Calculated properties

PBEsol gives a (11-20)-cut slab of InAu2SbBi2 (thickness: approx. 9 Å, indexing: ordered cell, substitution: Ag for outermost In) a mean nearest-neighbour distance of 2.773 Å, a height difference Δz between the highest and lowest atoms of 8.003 Å and a distance from a substituted site to the nearest host atom in the film of 2.721 Å.

PBEsol gives the Mg-In-Sn compound Mg9InSn2 [P4/mmm, No. 123] (remark: doubtful) an electronic DOS in a window of about ±0.4 eV centered on the Fermi energy of 0.362 states/eV per atom.

r2SCAN predicts that the (1 0 0) facet of indium gallium aluminum nitride In3GaAl2N6 [C2, No. 5] (9.9 Å slab) has an IP of 5.34 eV.

PBEsol predicts that Ge_Al in indium aluminum arsenide In2AlAs3 [Cm, No. 8] (sublattice concentration 1/5) (remark: doubtful) has a substitution energy E_sub of 1.24 eV.

HSE06 gives neutral Zn_i in Sc-Co-Zn compound Sc3Co2Zn3 [P-62m, No. 189] (vs. pure elements, 24 atoms/cell) (remark: doubtful: it includes the strain energy of another functional's geometry) a defect formation energy of 0.13 eV.

r2SCAN predicts that neutral Ga_Y (14-fold site) in Y-Ag-In-Ga compound Y4Ag2InGa [R-3m, No. 166] (calculated in a cell of 32 atoms) has an electronic DOS in a window of about ±0.4 eV centered on the Fermi energy of 0.601 states/eV per atom.

r²SCAN+rVV10 predicts that In_Sn (site 4 of 5) in ordered SnS0.8Se1.2 [P3m1, No. 156] (sublattice concentration 1/15) has a substitution energy E_sub of 0.45 eV.

HISS gives stishovite (SiO2) [P42/mnm] a calculated largest gap near EF of 9.526 eV and a calculated electronic gap between occupied and empty levels of 9.526 eV. In the lab, it shows an optical gap of 8.75 eV (single crystal, 290 K, optical absorption threshold).